Computed values

Calculations on potassium arsenide (P63/mmc) with r2SCAN yield a mean atomic volume of 37 Å³ per atom. Experiment gives it a volume of 36.99 Å³/atom (diffraction).
With r2SCAN+rVV10, we obtain for BiPb3Pt (P42/mnm) a mean atomic volume of 27 Å³ per atom.
Calculations on As2Se2S (Cm) with HSE06+D3 yield a mean atomic volume of 23 Å³ per atom.
Calculations on Al2MgC3 (P-3m1) with HSE06 yield a mean atomic volume of 12 Å³ per atom.
With r2SCAN, we obtain for NaB2CN (Pbcm) a mean atomic volume of 11 Å³ per atom.
With r2SCAN+rVV10, we obtain for SnK2S2 (P21/m) a mean atomic volume of 35 Å³ per atom.
Calculations on LiBrF4 (P42/m) with r2SCAN yield a mean atomic volume of 15 Å³ per atom.
With r2SCAN+rVV10, we obtain for TlPt2Se3 (P-3m1) a mean atomic volume of 23 Å³ per atom.
Calculations on Sn2NaCsSe5 (C2) with r2SCAN+rVV10 yield a mean atomic volume of 30 Å³ per atom.
With PBE, we obtain for potassium tetrafluoroborate (I-4) a mean atomic volume of 15 Å³ per atom. As measured, KBF4 (Pnma) has a volume of 13.97 Å³/atom (diffraction).
Calculations on Na3BN2 (P21/c) with r2SCAN yield a mean atomic volume of 14 Å³ per atom. As measured, it has a volume of 13.87 Å³/atom (diffraction).
Calculations on VLiN2 (Pna21) with HSE06 yield a mean atomic volume of 11 Å³ per atom.
Calculations on triiron tetraselenide (Pmm2) with PBE yield a mean atomic volume of 25 Å³ per atom. Experimentally, Fe3Se4 (C2/m) has a volume of 17.70 Å³/atom (diffraction).
With r2SCAN, we obtain for CaPa2As4 (I-42d) a mean atomic volume of 23 Å³ per atom.
Calculations on Al2Mg2Si2O9 (P-3c1) with r2SCAN yield a mean atomic volume of 9 Å³ per atom.
Calculations on LuYZr2N4 (P4/mmm) with r2SCAN yield a mean atomic volume of 13 Å³ per atom.
With HSE06, we obtain for Cs3Bi (Fm-3m) a mean atomic volume of 52 Å³ per atom.
Calculations on Co2KCsO5 (R-3m) with r2SCAN+U yield a mean atomic volume of 17 Å³ per atom.
With PBE, we obtain for BeW3 (Pm-3n) a mean atomic volume of 15 Å³ per atom.
Calculations on GaBiO3 (R3c) with r2SCANh yield a mean atomic volume of 12 Å³ per atom.
With r2SCAN, we obtain for Mn2BiGdO6 (Pmc21) a mean atomic volume of 12 Å³ per atom.
Calculations on Cs3CoO5 (C2/m) with r2SCAN+U yield a mean atomic volume of 23 Å³ per atom.
Calculations on NaH2P3O6F6 (Pbcn) with r2SCAN+rVV10 yield a mean atomic volume of 13 Å³ per atom.
Calculations on ArCaSiF6 (F-43m) with PBE yield a mean atomic volume of 15 Å³ per atom.